Computed values

Measurements on Co2B2O5 (P-1) find a volume of 9.05 Å³/atom (diffraction). r²SCAN+U gives Co2B2O5 (cobalt pyroborate) [P-1, No. 2] an atomic volume of 9.7 A^3/atom.
r²SCAN+rVV10 predicts that RbCu2F6 [I4_1/amd, No. 141] has an E_form of -2.14 eV per atom.
r²SCAN predicts that CaB6C2 [Cmmm] has an E_form of -0.22 eV per atom.
In experiments on FeF3 (R-3c), the formation enthalpy is -1042 kJ/mol (298 K). r²SCAN+U predicts that FeF3 (ferric fluoride) [Cmmm, No. 65] has an E_form of -2.59 eV per atom.
As measured, SrFe12O19 (P63/mmc) has a volume of 10.81 Å³/atom (293 K, diffraction). r²SCAN+U predicts that SrFe12O19 (SrM) [P6_3/mmc, No. 194] has an atomic volume of 10.9 A^3/atom.
r²SCAN gives MgFe2Ni6Ge4 [P6/mmm, No. 191] a ρ_calc of 7.76 g/cm³, a signed distance to the hull of all other phases (positive above) of 132 meV/atom, an atomisation energy per atom of 4.32 eV per atom and a total DOS at the Fermi energy of 0.46 per eV per atom.
PBE0 gives B2SO6 [I-42d] a computed lowest direct bandgap of 9.41 eV and a ρ_calc of 2.77 g/cm³.
r²SCAN predicts that Rh2GaBi [P6_3/mmc, No. 194] has an E_form of -0.35 eV per atom.
r²SCAN+rVV10 predicts that K2CuTaS4 [Fddd, No. 70] has an E_form of -1.24 eV per atom.
r²SCAN+rVV10 predicts that NbOBr2 (niobium oxydibromide) [C2, No. 5] has a rigidity modulus of 23 GPa and a Young's modulus of elasticity of 56 GPa.
HSE06 gives delafossite CuRhO2 a computed lowest direct bandgap of 3.01 eV.
GGA-PBE gives Al2CO (aluminium monoxycarbide) [Pna2_1, No. 33] a bulk modulus B of 150 GPa.